{"compound": "In2AlGa3Sb6 (indium aluminum gallium antimonide)", "space_group": "P1", "method": "PBE0", "computed minimum direct band gap [eV]": 1.312}
{"compound": "In4SiGe3O14", "space_group": "R-3m", "method": "DFT-LDA", "computed minimum direct band gap [eV]": 1.448}
{"compound": "Ag5BrI4", "space_group": "I4/mmm", "method": "HSE", "computed minimum direct band gap [eV]": 3.212}
{"compound": "B7N4As3", "space_group": "I-4m2", "method": "r²SCAN", "computed minimum direct band gap [eV]": 0.320}
{"compound": "SrGa2O4", "space_group": "P21/m", "system": "on the lattice of SrIn2O4", "method": "HSE", "computed minimum direct band gap [eV]": 3.701}
{"compound": "Ag8SF6", "space_group": "R-3", "system": "+1% biaxial strain in the (10-10) plane", "method": "HSE", "computed minimum direct band gap [eV]": 1.298}
{"compound": "Cd2Zn4SeS5", "space_group": "P1", "system": "+3% uniaxial strain along [001], other dimensions held", "method": "AM05", "computed minimum direct band gap [eV]": 1.351}
{"compound": "BaNbSbO6", "space_group": "Cm", "method": "HSE", "computed minimum direct band gap [eV]": 4.713}
{"compound": "Ga4AlP4As", "space_group": "Imm2", "system": "+0.8% biaxial strain in the (010) plane", "method": "WC", "computed minimum direct band gap [eV]": 1.335}
{"compound": "ZnIn2S2Se2", "space_group": "P1", "system": "at 8 GPa", "method": "SCAN0", "computed minimum direct band gap [eV]": 3.188}
{"compound": "RbSnSb (rubidium tin antimonide)", "space_group": "P3m1", "method": "M06-SX", "computed minimum direct band gap [eV]": 0.531}
{"compound": "GaAl2N3 (gallium aluminum nitride)", "space_group": "I4/mmm", "method": "ωB97X", "computed minimum direct band gap [eV]": 10.13, "experiment": "GaAl2N3 (alloy, P63mc): band gap = 4.87 eV (film, optical transmittance and reflectance)"}
{"compound": "PbGaAlO4 (lead gallium aluminum oxide)", "space_group": "P4/nbm", "method": "r²SCAN", "computed minimum direct band gap [eV]": 2.857}
{"compound": "CaMgS2 (calcium magnesium sulfide)", "space_group": "P4/mmm", "system": "+1.2% biaxial strain in the (001) plane", "method": "LC-ωPBE", "computed minimum direct band gap [eV]": 8.201}
{"compound": "Tl3VO4", "space_group": "Imm2", "system": "+0.75% uniaxial strain along [100]", "method": "evGW@r2SCAN", "computed minimum direct band gap [eV]": 4.468}
{"compound": "CdZn3Se2Te2", "space_group": "Cm", "system": "+2.4% biaxial strain in the (001) plane", "method": "revPBE0", "computed minimum direct band gap [eV]": 2.077}